DFT results

PBE+D4 run on AlGa2As3 in P3m1, trigonal, biaxially strained by -0.8% in the (10-10) plane finished: volume per atom = 22.5 Å3/atom
MACE-MPA-0 (machine-learned potential) run on AlCuNiCo in P4mm, tetragonal finished: volume per atom = 11.8 Å3/atom
revPBE run on Ir2PtTiSi4 in Pm, monoclinic, under an applied pressure of 10 GPa finished: volume per atom = 14.6 Å3/atom
PBE run on Sn5Pb5S6Te4 in Cm, monoclinic, biaxially strained by +2.4% in the (100) plane finished: volume per atom = 31.6 Å3/atom
MACE-MPA-0 (machine-learned potential) run on Cs2PbSiO4 in P-3m1 finished: volume per atom = 17.7 Å3/atom
PET-MAD-S 1.6 (machine-learned potential) run on NiAs-type SnAu, uniaxially strained by +2% along [11-20] finished: volume per atom = 23.1 Å3/atom; vs expt.: unstrained SnAu (P63/mmc): volume 22.35 Å³/atom (diffraction)
r2SCAN+D3(BJ)-ATM run on HgLiB2C2 in P-3m1, trigonal, under an applied pressure of 2 GPa finished: volume per atom = 10.1 Å3/atom
PBE run on SnIn in Cmme, orthorhombic finished: volume per atom = 28.0 Å3/atom
LDA run on monoclinic NiP2, biaxially strained by -0.8% in the (100) plane finished: volume per atom = 13.7 Å3/atom; vs expt.: unstrained NiP2 (C2/c): volume 14.59 Å³/atom (diffraction)
RPBE+D3 run on Ga-I, biaxially strained by -3.6% in the (001) plane finished: volume per atom = 19.2 Å3/atom; vs expt.: unstrained Ga (Cmce): volume 19.59 Å³/atom (diffraction)
PET-MAD-S 1.6 (machine-learned potential) run on YGaAl4N6 in Cm finished: volume per atom = 11.7 Å3/atom
optB86b-vdW run on Ga4Te2SeS in P3m1, trigonal finished: volume per atom = 26.7 Å3/atom
PET-MAD-S 1.6 (machine-learned potential) run on PtRbCsCl6 in F-43m, cubic, under an applied pressure of 8 GPa finished: volume per atom = 22.6 Å3/atom
PET-OMat-S (machine-learned potential) run on Fe2Pd3Co in Amm2, orthorhombic finished: volume per atom = 13.7 Å3/atom
CHGNet 0.3.0 (machine-learned potential) run on Mn4ZnO8 in C2/m finished: volume per atom = 11.9 Å3/atom
LAK run on Ga5P3As2 in I-4m2, tetragonal finished: volume per atom = 22.1 Å3/atom
PET-OMat-S (machine-learned potential) run on GeHf3O8 in C2, monoclinic finished: volume per atom = 27.9 Å3/atom
GFN1-xTB (tight binding) run on VTiN2 in Pmm2, orthorhombic finished: volume per atom = 8.7 Å3/atom
PBEsol run on AlCuTi2 in P4/mmm, tetragonal, biaxially strained by +1% in the (001) plane finished: volume per atom = 14.9 Å3/atom
GFN1-xTB (tight binding) run on BN in Fmm2, at 1 GPa finished: volume per atom = 8.7 Å3/atom; vs expt.: BN (F-43m) at ambient pressure: volume 5.91 Å³/atom (diffraction)
PBEsol run on 3C-SiC in F-43m, cubic, biaxially strained by +0.5% in the (001) plane finished: volume per atom = 10.4 Å3/atom; vs expt.: unstrained SiC (F-43m): volume 10.35 Å³/atom (diffraction)
PBE run on Al2GaMn2Ge in P4mm, tetragonal finished: volume per atom = 15.1 Å3/atom
PET-MAD-S 1.6 (machine-learned potential) run on AlLuO3 in R3c, rhombohedral, biaxially strained by -0.8% in the (0001) plane finished: volume per atom = 9.9 Å3/atom
LDA run on GeBiSbTe4 in R3m finished: volume per atom = 30.5 Å3/atom
GFN1-xTB (tight binding) run on fcc Ir in Fm-3m, at 5 GPa finished: volume per atom = 14.9 Å3/atom; vs expt.: Ir (Fm-3m) at ambient pressure: volume 14.15 Å³/atom (diffraction)
PBE+D3(BJ) run on GeSnS3Se in P3m1, trigonal finished: volume per atom = 21.6 Å3/atom
PBEsol run on Ga2BAl3N6 in P31m finished: volume per atom = 9.8 Å3/atom
PBE run on SiO2 in P6222, hexagonal, uniaxially strained by +0.5% along [1-100] finished: volume per atom = 14.0 Å3/atom; vs expt.: unstrained SiO2 (P6222): volume 13.23 Å³/atom (diffraction)
PBEsol run on SnZnCu2O4 in P-3m1, trigonal finished: volume per atom = 13.0 Å3/atom
r²SCAN run on B1 TiC, under an applied pressure of 6 GPa finished: volume per atom = 9.9 Å3/atom; vs expt.: TiC (Fm-3m) at ambient pressure: volume 10.13 Å³/atom (diffraction)
GFN1-xTB (tight binding) run on open-framework Si (Si24), under an applied pressure of 8 GPa finished: volume per atom = 21.8 Å3/atom; vs expt.: Si (Fd-3m) at ambient pressure: volume 20.02 Å³/atom (300 K, diffraction)
PBE+D4 run on In2GaAlAs4 in Pmm2, -2.4% biaxial strain in the (100) plane finished: volume per atom = 24.7 Å3/atom